W3CoB3 (Cmcm), Mo substituting for W (15-fold site), 1 in 18 / r²SCAN / lattice parameter a: 3.167 Å / lattice parameter b: 8.410 Å / lattice parameter c: 10.73 Å / ⟨d⟩ from the doped site to its 15 NNs: 2.602 Å / ΔV$_{atom}$/V$_{atom}$: -0.021 %
Ta$_2$CuAl$_5$ (P4/mmm), point defect Zn$_{Cu}$, substituted fraction x = 1/4 / r²SCAN / lattice parameter a: 3.809 Å / lattice parameter c: 8.547 Å / ⟨d⟩ from the doped site to its 12 NNs: 2.785 Å / ΔV$_{atom}$/V$_{atom}$: 0.273 %
RbBeCl3 (C2/m) / HSE / lattice parameter a: 11.39 Å / lattice parameter b: 8.877 Å / lattice parameter c: 5.472 Å
Cs$_2$PaF$_7$ (C2/c) / r²SCAN / lattice parameter a: 14.45 Å / lattice parameter b: 7.305 Å / lattice parameter c: 8.302 Å / density: 5.668 g/cm3 / average nearest-neighbour interatomic distance: 2.352 Å / cell angle beta (conventional cell): 122.6 deg [lab value: a = 14.937, b = 7.27, c = 8.266 Å (X-ray diffraction, on the paper's own axes)]
LaRhGa$_5$ (P4/mmm) / r²SCAN / lattice parameter a: 4.400 Å / lattice parameter c: 7.023 Å
Ag$_2$ZnSiS$_4$ (Pc), point defect Sb$_{Si}$, substituted fraction x = 1/4 / HSE / lattice parameter a: 6.502 Å / lattice parameter b: 6.713 Å / lattice parameter c: 10.23 Å / ⟨d⟩ from the doped site to its 4 NNs: 2.481 Å / ΔV$_{atom}$/V$_{atom}$: 3.131 %
ScAg2In (Fm-3m), Au substituting for Ag, 1 in 16 / r²SCAN / lattice parameter a: 6.740 Å / ⟨d⟩ from the doped site to its 8 NNs: 2.897 Å / ΔV$_{atom}$/V$_{atom}$: 0.020 %
NaBaIrH$_6$ (F$\bar{4}$3m), point defect Ti$_{Ir}$, substituted fraction x = 1/4 / r²SCAN / lattice parameter a: 7.829 Å / ⟨d⟩ from the doped site to its 6 NNs: 1.851 Å / ΔV$_{atom}$/V$_{atom}$: 1.722 %
KNaPdSe$_2$ (Cmc2$_1$), point defect Al$_{Pd}$, substituted fraction x = 1/6 / r²SCAN / lattice parameter a: 3.773 Å / lattice parameter b: 11.49 Å / lattice parameter c: 11.68 Å / ⟨d⟩ from the doped site to its 4 NNs: 2.444 Å / ΔV$_{atom}$/V$_{atom}$: 0.908 %
Tl5HgNb2S8 (I-4m2), far pair / GGA-PBEsol / lattice parameter a: 10.80 Å / lattice parameter c: 14.50 Å / shortest Hg···Hg pair distance d$_{min}$: 6.505 Å
D03 Fe$_3$Ge, point defect Mo$_{Fe}$ (next to 4 Fe and 4 Ge), substituted fraction x = 1/24 / r²SCAN / lattice parameter a: 5.779 Å / ⟨d⟩ from the doped site to its 8 NNs: 2.581 Å / ΔV$_{atom}$/V$_{atom}$: 1.417 %
thortveitite-type In2Ge2O7 (C2/m), Co substituting for In, 1 in 6 / GGA-PBEsol / lattice parameter a: 6.607 Å / lattice parameter b: 8.757 Å / lattice parameter c: 4.925 Å